According to PBEsol, B₂AsSb in R3m (uniaxial strain ∥ [0001]: -0.75%) has a V/N of 16 Å³/atom.

According to PBEsol, La₂PTe in P4/mmm (remark: doubtful) has a D(E) averaged from about 0.4 eV below to about 0.4 eV above EF of 0.418 states/eV per atom.

At the PBE level, CoTe in P63/mmc shows a V/N of 18 Å³/atom.

According to r²SCAN, RuAgPt₂ in P3m1 has a θD from the mean sound velocity of 272.9 K.

At the GW (G₀W₀@LDA) level, Rb₂PtC₂ in P3̄m1 shows a calculated Eg^dir of 1.574 eV.

According to PBEsol, CoPtIrAl₃ in P4mm has a formation energy from the elements of -0.8 eV per atom.

According to MACE-MPA-0 (machine-learned potential), rock-salt BaTe in Fm-3m (+1% biaxial strain in the (001) plane) has a strain energy Es of 2.140 meV/atom and an average in-plane normal stress (+ tensile, − compressive) of 0.753 GPa.

In the lab, Al0.5In0.5N (alloy, wurtzite, P63mc) shows an optical gap of 2.56 eV (film, sputtered on sapphire, degenerate n-type 10^20-10^21 cm-3, Burstein-Moss shifted). According to HSE06@PBE, InAlN₂ in R3m has a calculated VBM–CBM gap of 1.9 eV.

At the PBEsol level, WNbC₂ in P6̄m2 shows a D(E) averaged from about 0.2 eV below to about 0.2 eV above EF of 0.508 states/eV per atom, a mean Fermi velocity ⟨vF⟩ of 3.720 10⁵ m/s, a Drude plasma energy ħω_p averaged over directions of 4.529 eV, a basal-plane Drude plasma energy ħω_p of 5.166 eV, a c-axis Drude plasma frequency of 2.856 eV and a (ρλ)_avg over directions of 10.53 10⁻¹⁶ Ω m².

As measured, RbCl (Fm-3m) has a shear modulus of 7.8 GPa, a Poisson's ratio of 0.297 (isotropic average of measured elastic constants), a longitudinal speed of sound of 3.077 km/s (isotropic speed) and a transverse speed of sound of 1.66 km/s (at 298 K). As measured, RbCl (NaCl structure, Fm-3m) has a Young's modulus of 19.73 GPa (polycrystal, 298 K, Voigt-Reuss-Hill average of single-crystal constants, from single-crystal elastic constants). At the PET-OMAD-S (machine-learned potential) level, RbCl in R3̄m shows a Voigt–Reuss–Hill shear modulus of 11.35 GPa, a Young's modulus (Voigt–Reuss–Hill average) of 28.57 GPa, a largest normal-mode wavenumber at the simulation cell's Brillouin-zone center of 123.2 1/cm, a ν_VRH of 0.259, a polycrystalline longitudinal sound velocity of 3.194 km/s and a shear sound speed (polycrystalline) of 1.822 km/s.

At the PBEsol level, Li₃Sb in Fm3̄m (biaxial ε∥ = -0.8%, (001) plane) shows a me* of 0.37 m_0.

At the PBE level, InAlP₂ in P4̄m2 (biaxial ε∥ = +2.4%, (100) plane) shows a me* of 0.14 m_0.

Experimentally, BaO (Fm-3m) has a = 5.52 Å (powder, X-ray diffraction) and a density of 6.09 g/cm³ (halite, calculated from molar volume). At the PBEsol level, NaCl-type BaO shows a lattice parameter along the a axis of 5.489 Å, a ρ of 6.158 g/cm³, an avg. NN distance rNN of 2.745 Å and a Ba–neighbour distance averaged over the 6 closest atoms of 2.745 Å.

In experiments on BaCd2As2 (P-3m1), the band gap is 0.4 eV (CaAl2Si2-type trigonal, ceramic, four-probe electrical resistivity versus temperature). According to PBE, CaAl2Si2-type BaCd₂As₂ in P3̄m1 has a calculated Eg^dir of 0.159 eV.

At the PBEsol level, Tl in P6₃/mmc shows a lowest q = 0 optical phonon frequency ν_opt (minus sign if imaginary) of 31.73 1/cm.

According to r²SCAN, HfTaCN in P3m1 has a D(E) averaged from about 0.2 eV below to about 0.2 eV above EF of 0.179 states/eV per atom and a mean Fermi velocity ⟨vF⟩ of 4.929 10⁵ m/s.